DFT-LDA run on C, atomically thin sheet, uniaxially strained by -3% along a shortest lattice vector finished: energy relative to the unstrained structure = 27.06 meV atom⁻¹, 2D uniaxial stress σ (positive in tension) = -11.29 N/m
LAK run on S5 Ta2 (space group C2/m) (remark: doubtful: it includes the strain energy of another functional's geometry) finished: E_form = -0.90 eV atom⁻¹
PET-OMAD-S (machine-learned potential) run on IrPdGe2 (space group Pmc21) (remark: without LO-TO splitting) finished: highest Γ-point phonon frequency = 252 1/cm
DFT-LDA run on ordered CrSe0.5Te0.5 (space group Amm2) finished: N(E) within ~0.4 eV of EF = 0.666 states/eV per atom, largest atomic spin magnetic moment = 3.641 Bohr magnetons
PBE0 run on B6 N5 P1 (space group P-6m2), under 8 GPa pressure finished: calculated VBM–CBM gap = 0.80 eV
PW91 run on BiRuO3 (space group R3c), +3% biaxial strain in the (0001) plane finished: N(E) within ~0.2 eV of EF = 0.652 states/eV per atom
r2SCAN meta-GGA run on ordered Sn0.75Si0.25O2 (space group Cmmm) finished: volume = 11.0 Å³/atom
DFT (PBEsol) run on Co1 Cu1 Ni2 (space group P2/m), uniaxially strained by -1.6% along [010] finished: N(E) within ~0.2 eV of EF = 1.298 states/eV per atom, mean Fermi speed = 2.413 10⁵ m/s, electron spin polarization in an energy window around EF = -71.35 %, largest atomic spin magnetic moment = 1.628 Bohr magnetons, energy relative to the unstrained structure = 2.619 meV atom⁻¹, uniaxial stress σ (positive in tension) = -4.998 GPa
r2SCAN meta-GGA run on Hf1 O4 Si1 (space group Imm2), using the GeSiO4 cell parameters finished: average distance from each atom to its closest neighbor = 1.671 Å, Hf-site bond length averaged over the 4 nearest neighbours = 1.916 Å
HSEsol run on rutile TiO2 (space group P42/mnm), +1% uniaxial strain along [001] finished: calculated VBM–CBM gap = 3.26 eV; vs measured: unstrained TiO2 (rutile, P42/mnm): band gap 3.0 eV (bulk)
HSE06 hybrid DFT run on In2PAs (space group P-4m2) finished: calculated VBM–CBM gap = 0.73 eV
r2SCAN meta-GGA run on Ce1 Ru2 Si2 (space group I4/mmm), ε_biax = -0.5% in the (001) plane finished: volume = 16.8 Å³/atom; vs measured: unstrained Ce1 Ru2 Si2 (I4/mmm): volume 17.15 Å³/atom (diffraction)
HSE06@PBE run on As2 Na2 Sn1 (space group Ibam) finished: calculated minimum direct band gap = 1.365 eV
LAK run on cassiterite (SnO2) finished: electron effective mass = 0.22 m_e; vs measured: electron mass 0.3 m_e (density-of-states)
PW91 run on half-Heusler HfPtGe (remark: doubtful) finished: static k value = 21.2
PET-OMAD-S+D3(BJ) (machine-learned potential) run on β-BiI finished: frequency of the lowest Γ-point optical mode (negative values denote imaginary frequencies) = 21.96 1/cm
DFT (PBEsol) run on As1 B1 In1 P1 (space group P3m1), ε_biax = +1.6% in the (10-10) plane finished: c = 6.495 Å, ρ = 4.935 g/cc, average distance from each atom to its closest neighbor = 2.155 Å, shortest In–neighbor distance in the first coordination shell = 2.465 Å, maximum first-shell In–neighbour separation r_max = 2.649 Å, (10-10) out-of-plane strain = -1.060 %
DFT (PBEsol) run on rock-salt ZrC (space group Fm-3m) finished: E_form = -0.95 eV atom⁻¹; vs measured: formation enthalpy -197 kJ/mol (fcc metal sublattice, 298 K)
r2SCAN meta-GGA run on Mn1 Sb2 Sr1 (space group I-4m2), under 8 GPa pressure finished: volume = 24.6 Å³/atom
DFT (PBE) run on Al1 N3 Sc1 Y1 (space group Imm2), under 8 GPa pressure finished: volume = 11.3 Å³/atom
DFT (PBEsol) run on Hf1 O9 Pb3 Sn1 Zr1 (space group P3m1) finished: E_form = -2.25 eV atom⁻¹
TPSS run on Al2 C4 Mo3 Ti3 (space group P-3m1), under 4 GPa pressure (remark: doubtful: the average over energy may be far from the value at the Fermi level itself, and can even change the other way) finished: N(E) within ~0.4 eV of EF = 0.441 states/eV per atom
PBE+U run on ScNiBO4 (space group Pmc21) finished: net magnetic moment μ = 0.00 μ_B/atom
DFT (PBEsol) run on cubic pyrochlore Cd2Re2O7 finished: net magnetic moment μ = 0.08 μ_B/atom